Calculated properties

With DFT (PBEsol), we obtain for NiAs-type NiTe [P63/mmc] an atomic volume of 18 Å^3/atom. Experimentally, it has a volume of 18.15 Å³/atom (diffraction). Calculations on Ti3Nb2WN6 [Cmmm] with DFT (PBEsol) yield an atomic volume of 10 Å^3/atom. Calculations on tetragonal Sn2GeSiO8 [I-4] (-0.75% biaxial strain in the (100) plane) with rigid-ion Morse (force field) yield an atomic volume of 10 Å^3/atom. With DFT (PBEsol), we obtain for trigonal GaAl2PAs2 [P3m1] (at 1.5 GPa) an atomic volume of 22 Å^3/atom. Calculations on Ga5P4As [R3m] with PET-MAD-S 1.6+D3(BJ) (machine-learned potential) yield an atomic volume of 20 Å^3/atom. Calculations on rhombohedral YSc2In2N5 [R-3m] (R-3m order with 0% unlike pairs) with DFT (PBEsol) yield an atomic volume of 12 Å^3/atom. With rev-vdW-DF2, we obtain for cubic LiAuSb [P-43m] an atomic volume of 23 Å^3/atom. With MACE-MPA-0 (machine-learned potential), we obtain for orthorhombic WHfO4 [Cmmm] (remark: doubtful: it relaxed to a cell whose proportions differ from the given one's by over 8%) an atomic volume of 13 Å^3/atom. With MACE-MPA-0 (machine-learned potential), we obtain for orthorhombic VW3Ge4Si4 [Imm2] an atomic volume of 14 Å^3/atom. Calculations on SnTiC2 [R-3m] (-2.4% biaxial strain in the (0001) plane) with PET-OMat-S (machine-learned potential) yield an atomic volume of 12 Å^3/atom. Calculations on monoclinic ordered Ga0.5Al0.5P [Cm] (Cm order with 56% unlike pairs) with GFN1-xTB (tight binding) yield an atomic volume of 22 Å^3/atom. Calculations on orthorhombic Ga7N2P3As2 [Imm2] with PET-OMat-S (machine-learned potential) yield an atomic volume of 19 Å^3/atom. Calculations on NbTi5O12 [C2/m] (-1.6% biaxial strain in the (001) plane) with GFN1-xTB (tight binding) yield an atomic volume of 9 Å^3/atom. With DFT (PBE), we obtain for orthorhombic Hf2AlN3 [Immm] (at 12 GPa) an atomic volume of 10 Å^3/atom. Calculations on orthorhombic As4S4TeSe [Imm2] (-1.5% uniaxial strain along [100]) with DFT-LDA (remark: doubtful: it relaxed to a cell whose proportions differ from the given one's by over 8%) yield an atomic volume of 23 Å^3/atom. Calculations on rhombohedral YAgOSe [R3m] with MACE-MPA-0 (machine-learned potential) (remark: doubtful: it relaxed to a cell whose proportions differ from the given one's by over 8%) yield an atomic volume of 20 Å^3/atom.